Within HSE06+D3, the point defect S_i[0] in Hf4ZrS9Se [P3m1] (45-atom cell) is found to have a calculated largest energy gap near the Fermi level of 1.153 eV and a calculated highest occupied to lowest unoccupied eigenvalue gap of 1.153 eV.

The point defect Ir_Hf in HfS3 [P21/m] (25% Ir) was studied in GW (G0W0 from HSE06) (remark: doubtful), where its calculated largest energy gap near the Fermi level equals 1.260 eV. In experiments on undoped HfS3 (ZrSe3 type, P21/m), the optical gap is 2.8 eV (optical absorption).

The point defect Mg_Si in beta-SiC (1 in 27) was studied in r2SCAN+D3(BJ)-ATM, where its calculated largest energy gap near the Fermi level equals 0.954 eV and its calculated highest occupied to lowest unoccupied eigenvalue gap equals 0.000 eV. As measured, undoped SiC (F-43m) has a band gap of 2.42 eV (2 K).

Sb substituting for Ag (site 1 of 2) in Ag3PSe4 [Pmn21] (1 in 12) was studied in DFT (r2SCAN), where its calculated largest energy gap near the Fermi level equals 1.155 eV and its calculated highest occupied to lowest unoccupied eigenvalue gap equals 1.155 eV.

The point defect Ag_Mg in chalcopyrite MgGeAs2 (1 in 10) was studied in mBJ, where its calculated largest energy gap near the Fermi level equals 1.245 eV and its calculated highest occupied to lowest unoccupied eigenvalue gap equals 0.000 eV.

Within hybrid DFT (HSE06), FrRhF6 [R-3] is found to have a calculated largest energy gap near the Fermi level of 2.518 eV, a calculated highest occupied to lowest unoccupied eigenvalue gap of 1.979 eV and a largest atomic spin magnetic moment of 1.201 μB.

The point defect V_Na[0] (7-fold site) in Na2PtTe2 [Cmc21] (30-atom cell) was studied in DFT-PBEsol, where its calculated largest energy gap near the Fermi level equals 0.628 eV and its calculated highest occupied to lowest unoccupied eigenvalue gap equals 0.000 eV.

Within r2SCANh, Li4UO5 [I4/m] is found to have a calculated largest energy gap near the Fermi level of 3.392 eV and a calculated highest occupied to lowest unoccupied eigenvalue gap of 3.392 eV.